When orthorhombic TiZr2HfO8 (Pmm2) is calculated with PBEsol0, the theoretical band-gap energy is 4.49 eV.

When α-AlLiO2 (11-20) (8.4 Å thick layer) is calculated with PBE0@PBE, the IP is 7.53 eV.

We ran SevenNet-0 (machine-learned potential) on a neutral O interstitial in YLuTa2O8 (C2) (24-atom cell, from the pure elements) and found that its defect formation energy is 1.88 eV.

We ran SevenNet-l3i5 (machine-learned potential) on orthorhombic CrB4 (110) (Immm) (7.3 Å thick layer) and found that its surface formation energy is 2.39 J/m^2.

When a neutral Ag-on-Na antisite defect in monoclinic Ag6LiNa (C2/m) (32-site supercell) is calculated with GGA-PBE, the average DOS within approximately ±0.4 eV of the Fermi level is 0.280 states/eV per atom.

When orthorhombic Ga2PAs (100) (Pmn2_1) (5.9 Å thick layer) is calculated with r²SCAN, the IP is 5.44 eV.

When tetragonal TiSrO3 is calculated with GGA-PBE, the theoretical largest gap near E_F is 1.930 eV and the theoretical highest occupied to lowest unoccupied eigenvalue gap is 1.930 eV. In experiments on it, the band gap is 3.25 eV (perovskite, single crystal, 8 K, time-gated photoluminescence).

We ran r²SCAN on In replacing Zn (site 1 of 2) in 4H-ZnS (1/16 substitution) (remark: doubtful: the moment doesn't fit the electron count, so bands are partly filled on this k-mesh) and found that its total spin moment per cell is 0.778 Bohr magnetons and its highest spin magnetic moment among all atomic sites is 0.151 Bohr magnetons.

When cubic MnCo3 (Pm-3m) is calculated with GGA-PBE (remark: doubtful), the average DOS within approximately ±0.2 eV of the Fermi level is 1.930 states/eV per atom and the average band velocity magnitude at E_F is 2.204 10⁵ m/s.

When orthorhombic Mo2HfSi6 (001) (C222) (6.5 Å thick layer) is calculated with r²SCAN, the average DOS within approximately ±0.2 eV of the Fermi level is 0.489 states/eV per atom.

When rock-salt ZnO (001) (Fm-3m) (19.2 Å thick layer) is calculated with PW91 (remark: doubtful: it includes the strain energy of another functional's geometry), the surface formation energy is 0.53 J/m^2.

When ZrSn2S5Se (P3m1) is calculated with PBE+D3(BJ), the lattice parameter along the a axis is 3.685 Å and the lattice parameter c is 17.46 Å.

When BiSbTe3 (C2/m) is calculated with PET-OMat-S (machine-learned potential) (remark: doubtful: it includes the strain energy of another functional's geometry), the ΔE_f is -0.15 eV/atom.

When trigonal ZrHf2CN2 (P3m1) is calculated with RPBE, the average DOS within approximately ±0.4 eV of the Fermi level is 0.280 states/eV per atom.

When tetragonal Y4O4Br3Cl (I4mm) is calculated with GGA-PBE, the orientationally averaged effective hole mass (harmonic average) is 1.028 m₀.

We ran GGA-PBEsol on LiMgPt4 (P-6) and found that its average DOS within approximately ±0.4 eV of the Fermi level is 0.532 states/eV per atom.

We ran SevenNet-0+D3(BJ) (machine-learned potential) on the (010) surface of HfSnO4 (Cmmm) (13.6 Å film) and found that its surface formation energy is 1.37 J/m^2.

When the (11-20) surface of wurtzite MgO (P63mc) (13.2 Å film) is calculated with GGA-PBEsol, the surface formation energy is 1.47 J/m^2. As measured, MgO (Fm-3m) has a mean surface energy of 1 J/m² (298 K).

When CsRbLiInCl6 (F-43m) is calculated with LDA, the conduction-band effective mass is 0.47 m₀.

When the (010) surface of PdNiSi2 (Pmc21) (11.7 Å film) is calculated with LDA (remark: doubtful: it includes the strain energy of another functional's geometry), the surface formation energy is 2.27 J/m^2.

When cubic Ti4Ca3BaO12 (Im-3m) is calculated with rigid-ion Morse (force field) (remark: doubtful: the cell and its end members may not have kept one structure), the mixing enthalpy with respect to Pm-3m BaTiO3 and Pm-3m CaTiO3 is 9.467 meV/atom.

We ran r²SCAN+SOC on trigonal AlTaTiC (P-3m1) and found that its average DOS within approximately ±0.2 eV of the Fermi level is 0.264 states/eV per atom.

We ran PBEsol+U on orthorhombic CuBa2O3 (001) (Immm) (6.5 Å thick layer) (remark: doubtful) and found that its average DOS within approximately ±0.2 eV of the Fermi level is 0.117 states/eV per atom.

We ran r²SCAN on a two-dimensional crystal of Sb2OS2 and found that its lattice parameter along the a axis is 4.060 Å, its b-axis lattice constant is 10.23 Å, its avg. NN distance r_NN is 2.275 Å, its distance between the outermost atomic planes is 3.112 Å and its average distance between Sb and its 3 nearest neighbours is 2.365 Å.

We ran optB88-vdW on a neutral vacancy on the Ge sublattice (site 4 of 7) in trigonal Ge7Si5 (P3m1) (Ge-rich limit, 48-atom supercell) (remark: doubtful: it includes the strain energy of another functional's geometry) and found that its defect formation energy is 1.99 eV.

We ran r²SCAN+D3(BJ) on CsCl-type PbLi (110) (9.9 Å thick layer) (remark: doubtful: it includes the strain energy of another functional's geometry) and found that its surface formation energy is 0.62 J/m^2.

When monoclinic NbTa4C5 (100) (C2/m) (9.1 Å thick layer) is calculated with GGA-PBE, the avg. NN distance r_NN is 2.112 Å, the geometric slab thickness excluding atomic radii is 7.903 Å and the smallest interatomic separation is 2.037 Å.

We ran HSE03 on rhombohedral TiSiC2 (11-20) (R3m) (4.8 Å thick layer) and found that its theoretical band-gap energy is 0.60 eV.

We ran GGA-PBE on tetragonal Al2CoCu (P4/mmm) and found that its theoretical band-gap energy is 0.00 eV.

When Ni substituting for Cu in Cu2ZnSnSe4 (I-42m) (1 in 8) is calculated with GGA-PBE (remark: doubtful), the total spin moment per cell is 0.195 Bohr magnetons and the highest spin magnetic moment among all atomic sites is 0.162 Bohr magnetons.

When a neutral Sn-on-Zn antisite defect in rhombohedral Sn2ZnMgO6 (R3) (relative to the pure elements, supercell of 40 atoms) is calculated with WC (remark: doubtful: it includes the strain energy of another functional's geometry), the defect formation energy is 1.59 eV.

When a neutral vacancy on the Nb sublattice (4-fold site) in tetragonal Ga2Nb3 (P4/mbm) (Ga-rich limit, 30-atom supercell) is calculated with LDA (remark: doubtful: it includes the strain energy of another functional's geometry), the defect formation energy is 3.11 eV.